cubic intermetallic Mo2Co (Fm-3m, cubic) (at a pressure of 2.5 GPa) was studied in DFT-PBE (remark: not the ground state; doubtful), where its magnetic moment equals 0.08 μB per atom.
tetragonal ClFSr (P4/nmm, tetragonal) (at the lattice parameters of BaFCl) was studied in DFT-PBEsol, where its min. optical phonon freq. at Γ (imag. as negative) equals 57.45 cm^-1, its average high-frequency dielectric constant equals 2.786, its direction-averaged n(0) equals 1.669 and its refractive index difference ne − no equals -0.018. As measured, unstrained ClFSr (P4/nmm) has an electronic permittivity of 2.71 (in the basal plane) and a refractive index of 1.651 (at 589 nm, middle principal value).
Within DFT-PBE, hexagonal tantalum vanadium nitride TaVN2 (P-6, hexagonal) (+2% equibiaxial strain in (0001)) is found to have an εzz (z normal to the (0001) plane) of -0.805 %.
GaAl2BP4 (Cm) was studied in DFT-PBEsol, where its density equals 2.987 g/cc, its avg. NN distance rNN equals 2.175 Å, its lattice parameter a equals 13.67 Å, its unit-cell edge length b equals 3.667 Å, its c equals 6.426 Å and its angle between the a and c axes of the conventional cell equals 116.9 degrees.
tetragonal yttrium scandium indium nitride YScInN3 (I4mm, tetragonal) (+2% biaxial (100) strain at constant perpendicular cell length) was studied in DFT-PBEsol (remark: doubtful), where its average electron effective mass equals 0.29 m0.
Within HSE06@PBE, GaAl2Sb3 (I-4m2) is found to have a calculated min. direct gap of 1.328 eV.
Within DFT-PBEsol, Cs2ZrPCl (P-6m2) is found to have a heat of formation of -0.78 eV per atom.
monoclinic GeHfO8Si2 (C2, monoclinic) was studied in DFT-PBE, where its average electron effective mass equals 0.63 m0.
Within DFT-PBEsol, tetragonal lutetium scandium aluminum oxide Lu2ScAlO6 (P4/mmm, tetragonal) is found to have a density of 7.807 g/cc, an avg. NN distance rNN of 2.011 Å, a lattice parameter a of 3.825 Å, a c of 7.529 Å and a Lu-site bond length averaged over the 12 nearest neighbours of 2.691 Å.
Within DFT-PBE, pyrite-type RuS2 (Pa-3) (-1.5% uniaxial strain along [111]) is found to have a lattice parameter a of 5.633 Å, a density of 6.140 g/cc, an avg. NN distance rNN of 2.254 Å, a shortest center-to-vertex distance in the Ru coordination polyhedron of 2.348 Å, a longest Ru–X distance (X = first-shell neighbor) of 2.370 Å and an average transverse strain of 0.412 %. Experimentally, unstrained RuS2 (laurite, pyrite type, Pa-3) has a density of 6 g/cm³. Experimentally, unstrained RuS2 (pyrite, Pa-3) has a = 5.59 Å.
diamond cubic elemental silicon was studied in HSEsol, where its calculated bandgap equals 1.13 eV. As measured, Si (Fd-3m) has a band gap of 1.12 eV (diamond structure).
trigonal intermetallic Au7In3Sn2Bi3 (P3m1, trigonal) (-1% equibiaxial strain in (0001)) was studied in PET-MAD-S 1.6 (machine-learned potential), where its average volume per atom equals 24.5 Å^3/atom.
monoclinic cadmium mercury sulfide Cd7HgS8 (Cm, monoclinic) was studied in DFT-PBEsol, where its directionally averaged hole effective mass (harmonic mean) equals 0.270 m0.
rhombohedral Au2IO3 (R-3m, rhombohedral) was studied in DFT-PBEsol (remark: doubtful), where its density of electronic states g(E) within roughly 0.4 eV on either side of the Fermi level equals 0.743 states/eV per atom.
Hg2SeTe (P-4m2) was studied in DFT-PBEsol, where its average volume per atom equals 31.8 Å^3/atom.
Within AM05, wurtzite indium(III) antimonide is found to have an incompressibility of 41 GPa. In experiments on InSb (F-43m), the bulk modulus is 48.31 GPa.
monoclinic cadmium mercury zinc sulfide CdHg4ZnS6 (Cm, monoclinic) was studied in DFT-PBEsol (remark: without LO-TO splitting), where its highest optical phonon frequency at Γ equals 299 cm^-1.
Within DFT-PBEsol, NbWV2O8 (Cmm2) (+2.4% biaxial strain in the (100) plane) is found to have a magnetic moment of 0.24 μB per atom.
Within DFT-PBEsol, rhombohedral AsClNi3Y2 (R3m, rhombohedral) is found to have an average volume per atom of 17.0 Å^3/atom.
cubic copper gallium selenide CuGa5Se8 (F-43m, cubic) was studied in optB88-vdW, where its heat of formation equals -0.45 eV per atom.
Within DFT-PBE, monoclinic hafnium vanadium selenide HfVSe4 (P2/m, monoclinic) (remark: doubtful: it includes the strain energy of another functional's geometry) is found to have a heat of formation of -0.96 eV per atom.
Within DFT-r2SCAN, orthorhombic intermetallic FePb2 (Pnnm, orthorhombic) (at the lattice parameters of FeSb2) is found to have a magnetic moment of 0.51 μB per atom.
Fe3Co4 (R-3m) (+2.4% uniaxial strain along [11-20], other dimensions held) was studied in optB88-vdW, where its density of electronic states g(E) within roughly 0.2 eV on either side of the Fermi level equals 1.627 states/eV per atom.
trigonal GeO4Si (P321, trigonal) (P321-type order, 62% pairs of dissimilar atoms) was studied in MACE-MPA-0 (machine-learned potential), where its average volume per atom equals 17.3 Å^3/atom.
Within PBE0, rhombohedral bismuth trisulfide (R-3m, rhombohedral) is found to have a calculated min. direct gap of 1.716 eV. Measurements on Bi2S3 (Pnma) find a smallest direct gap of 1.7 eV (electrodeposited film).
Within HSE03, rhombohedral scandium indium aluminum oxide Sc2InAlO6 (R3, rhombohedral) (at a pressure of 4 GPa) is found to have a calculated bandgap of 5.45 eV.
Within DFT-PBEsol, monoclinic magnesium zinc oxide Mg2ZnO3 (C2/m, monoclinic) (-2% equibiaxial strain in (010)) is found to have a calculated bandgap of 3.15 eV.
tetragonal lead titanium sulfide Pb3Ti2S7 (I4/mmm, tetragonal) was studied in DFT-r2SCAN, where its density of electronic states g(E) within roughly 0.4 eV on either side of the Fermi level equals 0.107 states/eV per atom.
tetragonal Br10K3ORe2 (I4/mmm, tetragonal) (uniaxial strain ∥ [001]: -3%, transverse dimensions constant) was studied in DFT-PBE, where its calculated bandgap equals 0.00 eV.
monoclinic iridium platinum nickel silicide IrPtNi2Si4 (Pm, monoclinic) (+1% equibiaxial strain in (100)) was studied in MACE-MPA-0 (machine-learned potential), where its strain energy per atom equals 2.154 meV/atom and its average in-plane stress (tensile positive) equals 2.512 GPa.
tetragonal lead tin selenide PbSnSe2 (P4/mmm, tetragonal) was studied in PW91 (remark: doubtful), where its modulus of rigidity (Hill average) equals 28.78 GPa, its isotropic Young's modulus in the Voigt–Reuss–Hill (VRH) scheme equals 72.33 GPa, its elastic stiffness constant C11 equals 85.91 GPa, its elastic stiffness constant C12 equals 49.71 GPa, its elastic stiffness constant C13 equals 12.58 GPa and its elastic stiffness constant C33 equals 124.7 GPa.
Within SevenNet-l3i5 (machine-learned potential), orthorhombic barium strontium hafnium oxide Ba2SrHf3O9 (Cmmm, orthorhombic) is found to have an average volume per atom of 14.6 Å^3/atom.